Computed values

GGA-PBE run on chalcopyrite InAgSe₂(110) surface, thickness t = 6.6 Å finished: ionization energy = 5.6 eV
revTPSS run on WS2, neutral S vacancy in a sheet, 36-atom cell finished: ionization energy = 5.7 eV
GGA-PBE run on scandium aluminum nitride (ScAlN₂) (P6̄m2, #187), (112̄0) surface plane, thickness t = 5.2 Å finished: ionization energy = 3.6 eV
HSE run on GeSb₂Se₄ (R3m, #160), nanosheet, number of layers: 1 (remark: doubtful) finished: ionization energy = 5.0 eV
PBE+D3(BJ) run on PbSb2O6-type CaSb₂O₆(112̄0) surface, thickness t = 8.0 Å finished: ionization energy = 6.9 eV
GGA-PBE run on monoclinic WNiO₄(001) surface, thickness t = 7.4 Å finished: ionization energy = 7.2 eV
HSE06@PBE run on GeBiSbTe₄, nanosheet (remark: doubtful) finished: ionization energy = 5.3 eV
r²SCAN run on CuPt-type Ga₂AsSb(112̄0) surface, thickness t = 10.4 Å finished: ionization energy = 4.9 eV
LAK run on AlB₂N₃(100) surface (Imm2, #44), thickness t = 8.2 Å finished: ionization energy = 5.9 eV
r²SCAN run on magnesium zinc oxide (Mg₄ZnO₅) (Immm, #71), (010) surface plane, thickness t = 6.3 Å finished: ionization energy = 5.1 eV
HSE06@PBE run on beta-GaS (P63/mmc), sheet, 3 layers finished: ionization energy = 6.3 eV; vs experiment: GaS (P63/mmc): ionisation energy 6.5 eV
LDA run on CdSiCTe(112̄0) surface (R3m, #160), thickness t = 7.8 Å finished: ionization energy = 5.3 eV
PBEsol0 run on InAlSbAs (P3m1), (11-20) surface, 10.9 Å film finished: ionization energy = 5.7 eV
GGA-PBEsol run on rock-salt RbBr(110) surface, thickness t = 9.7 Å finished: ionization energy = 5.5 eV
PBE+D3 run on Mg₂AsCl(112̄0) surface (R3m, #160), thickness t = 4.4 Å finished: ionization energy = 5.4 eV
GGA-PBE run on tetragonal LaOCl (P4/nmm), (100) surface, 6.1 Å film finished: ionization energy = 5.1 eV
GGA-PBE run on cadmium mercury zinc sulfide (CdHgZn₂S₄) (Cm, #8), (010) surface plane, thickness t = 3.9 Å finished: ionization energy = 6.0 eV
HSE run on TiGeO₄(010) surface (Cmmm, #65), thickness t = 16.3 Å finished: ionization energy = 8.8 eV
GGA-PBEsol run on GdY2N3 (P-3m1), (11-20) surface, 3.4 Å film finished: ionization energy = 2.5 eV
HSE06@PBE run on ferroelectric LiTaO3 (R3c), (11-20) surface, 7.7 Å film finished: ionization energy = 8.2 eV
GGA-PBEsol run on ZnBe₃S₂Se₂(112̄0) surface (R3m, #160), thickness t = 5.4 Å finished: ionization energy = 6.1 eV
optB88-vdW run on kesterite ZnAg₂SiSe₄(100) surface, thickness t = 12.0 Å finished: ionization energy = 5.8 eV
HSEsol run on Ge₂SSe(010) surface (Cm, #8), thickness t = 3.8 Å finished: ionization energy = 5.4 eV; vs experiment: Ge2SSe (alloy, Pnma): ionisation energy 5.6 eV (XPS)
HSE06@PBE run on zinc-blende ZnS(110) surface (F4̄3m, #216), thickness t = 5.7 Å finished: ionization energy = 6.8 eV; vs experiment: ionisation energy 7.5 eV ((110) face, photoemission)